First-principles data

formula  space group  method  result  measured
BaNd$_2$ZnS$_5$  I4/mcm  DFT (r2SCAN)  atomic volume 23.6 Å³/atom  volume = 23.24 Å³/atom (diffraction)
Lu$_3$Pd$_4$  R-3  DFT (r2SCAN)  B$_0$ 112 GPa  -
Pb$_7$SnTe$_8$  Fm-3m  HSE06 with independent particles  HSE06 high-frequency dielectric constant in the independent-particle approximation 21.65; absorption coefficient α at λ = 193 nm from the HSE06 band structure 91.92 per μm  -
α-SrTa$_2$O$_6$  -  DFT (r2SCAN)  fraction of the positive contribution to thermal expansion canceled by modes with negative Grüneisen parameters at 300 K (r2SCAN) 0.00 %; α$_V$/3 at 300 K (r2SCAN, full QHA) 7.4 10⁻⁶/K; thermal pressure slope ΔP$_{th}$/ΔT from 300 to 1000 K (r2SCAN) 3.30 MPa/K  -